Simulation summary

* Cu3In5Al (space group P3m1): MACE-MPA-0 (machine-learned potential) (remark: without LO-TO splitting) highest Γ-point phonon frequency 173 cm^-1
* Ga2O3 (space group R-3c), on the lattice of Sc2O3: DFT (PBE) (remark: without LO-TO splitting) highest Γ-point phonon frequency 487 cm^-1; vs expt.: Ga2O3 (C2/m): highest zone-centre phonon = 767 cm⁻¹ (at room temperature, by Raman scattering, on a single crystal)
* trigonal InAgNi2Sb (space group No. 156): MACE-MPA-0 (machine-learned potential) (remark: without LO-TO splitting) highest Γ-point phonon frequency 194 cm^-1
* 2H-GaCuO2: DFT (PBEsol) (remark: without LO-TO splitting) highest Γ-point phonon frequency 749 cm^-1; vs expt.: GaCuO2 (rhombohedral delafossite, R-3m): highest zone-centre phonon = 729 cm⁻¹ (Raman spectroscopy)
* NaCl-type ScS, +1.5% biaxial strain in the (110) plane, other dimensions held: r2SCAN meta-GGA (remark: without LO-TO splitting) highest Γ-point phonon frequency 302 cm^-1
* In6GaAs7 (space group R3m): PET-MAD-S 1.6 (machine-learned potential) (remark: without LO-TO splitting) highest Γ-point phonon frequency 252 cm^-1
* rutile (TiO2), +1.5% shear strain between [001] and [100]: DFT (PBEsol) (remark: without LO-TO splitting) highest Γ-point phonon frequency 794 cm^-1; vs expt.: unstrained TiO2 (rutile, P42/mnm): highest zone-centre phonon = 826 cm⁻¹ (B2g, highest Raman-active mode)
* tetragonal NbTaK2O6 (space group No. 123), +1.2% uniaxial strain along [001]: DFT (PBE) (remark: without LO-TO splitting) highest Γ-point phonon frequency 741 cm^-1
* 4H-SiC (space group P63mc), -2.4% uniaxial strain along [0001], other dimensions held: DFT (PBEsol) (remark: without LO-TO splitting) highest Γ-point phonon frequency 943 cm^-1; vs expt.: unstrained SiC (3-layer polytype, F-43m): highest zone-centre phonon = 795 cm⁻¹ (Raman)
* rock-salt CdTe (space group No. 225): DFT (PBEsol) (remark: without LO-TO splitting) highest Γ-point phonon frequency 85 cm^-1; vs expt.: CdTe (F-43m): highest zone-centre phonon = 141 cm⁻¹ (Raman scattering)
* elpasolite YNaCs2Cl6: DFT (PBE) (remark: without LO-TO splitting) highest Γ-point phonon frequency 271 cm^-1; vs expt.: highest zone-centre phonon = 285 cm⁻¹ (Raman spectroscopy)
* cubic AgCs2SbBr6 (space group No. 225), on the lattice of Cs2AgSbCl6: DFT (PBEsol) (remark: without LO-TO splitting) highest Γ-point phonon frequency 223 cm^-1